In experiments on BN (c-BN, F-43m), the bulk modulus is 377 GPa. At the r²SCAN+rVV10 level, rock-salt boron nitride shows a bulk modulus of 400 GPa.
When Ti (hexagonal, P63/mmc) is measured, the bulk modulus is 105 GPa. At the SevenNet-l3i5 (machine-learned potential) level, Ti (Fm-3m) shows a bulk modulus of 111 GPa.
According to MACE-MPA-0 (machine-learned potential), Zn4GeS6 (Cc) has a bulk modulus of 47 GPa.
According to PBE+D3(BJ), ordered CdSe0.5Te0.5 (P-4m2) has a bulk modulus of 46 GPa.
At the SevenNet-l3i5 (machine-learned potential) level, GaAuSe2 (P3m1) shows a bulk modulus of 46 GPa.
At the PET-OMat-S (machine-learned potential) level, NiTaSi2 (Pmm2) shows a bulk modulus of 164 GPa.
At the r2SCAN level, NbSiBi (P4/nmm) shows a bulk modulus of 119 GPa.
According to MACE-MPA-0 (machine-learned potential), NiMnCoFe (Pmmm) has a bulk modulus of 150 GPa.
According to MACE-MPA-0 (machine-learned potential), Cu3Au-type Ir3Nb has a bulk modulus of 375 GPa.
According to SevenNet-0 (machine-learned potential), ordered Si0.5Sn0.5 (Imm2) has a bulk modulus of 54 GPa.
According to r2SCAN, BaSrAsCl (P4/mmm) has a bulk modulus of 37 GPa.
According to r2SCAN, Ga2InPAs2 (P3m1) has a bulk modulus of 69 GPa.
According to PET-OMat-S (machine-learned potential), GaIn7Al4N12 (P3m1) has a bulk modulus of 140 GPa.
Experimentally, unstrained CsPbCl3 (3D perovskite, Pnma) has a bulk modulus of 25.4 GPa (single crystal, equation-of-state fit to published single-crystal X-ray data). At the PBE level, CsPbCl3 (cesium lead trichloride) (Pm-3m) (at the lattice parameters of CsPbBr3) shows a bulk modulus of 11 GPa.
At the PET-OMat-S (machine-learned potential) level, SnPdAg2 (P4/nmm) shows a bulk modulus of 86 GPa.
At the PET-OMAD-S (machine-learned potential) level, MoW2O9 (Cmmm) shows a bulk modulus of 173 GPa.